Calculated properties

According to PET-OMAD-S (machine-learned potential), orthorhombic HfTiSiGe [Pmmm] (remark: without LO-TO splitting) has a highest optical phonon frequency at Γ of 317 1/cm.
At the MACE-MPA-0+D3(BJ) (machine-learned potential) level, tetragonal CaPbZrHfO6 [I-4] (remark: without LO-TO splitting) shows a highest optical phonon frequency at Γ of 787 1/cm.
At the PET-OMat-S (machine-learned potential) level, TlVCSn [P3m1] (remark: without LO-TO splitting) shows a highest optical phonon frequency at Γ of 797 1/cm.
At the DFT (PBEsol) level, TiTaCN [P4/mmm] (remark: without LO-TO splitting) shows a highest optical phonon frequency at Γ of 634 1/cm.
According to DFT (PBEsol), tetragonal ordered Hf0.25Zr0.75O2 [I-42m] (remark: without LO-TO splitting) has a highest optical phonon frequency at Γ of 691 1/cm.
At the DFT-LDA level, cubic calcium difluoride (remark: without LO-TO splitting) shows a highest optical phonon frequency at Γ of 339 1/cm. When it is measured, the highest zone-centre phonon is 323 cm⁻¹ (fluorite, single crystal, 300 K, Raman spectroscopy).
According to PET-OMAD-S (machine-learned potential), monoclinic indium gallium aluminum antimonide InGaAl2Sb4 [Pm] (remark: without LO-TO splitting) has a highest optical phonon frequency at Γ of 315 1/cm.
At the PET-OMat-S (machine-learned potential) level, TiNbMo2 [C2/m] (remark: without LO-TO splitting) shows a highest optical phonon frequency at Γ of 246 1/cm.
According to DFT (PBEsol), trigonal CaGaGeH [P3m1] (biaxially strained by +2% in the (0001) plane) (remark: without LO-TO splitting) has a highest optical phonon frequency at Γ of 1180 1/cm.
At the DFT (PBEsol) level, hexagonal Mg2PBr [P-6m2] (remark: without LO-TO splitting) shows a highest optical phonon frequency at Γ of 272 1/cm.
At the DFT (PBE) level, orthorhombic ordered Ta0.5Nb0.5Bi [Imm2] (remark: without LO-TO splitting) shows a highest optical phonon frequency at Γ of 200 1/cm.
At the DFT (PBEsol) level, orthorhombic tin lead sulfide SnPb3S4 [Cmmm] (remark: without LO-TO splitting) shows a highest optical phonon frequency at Γ of 241 1/cm.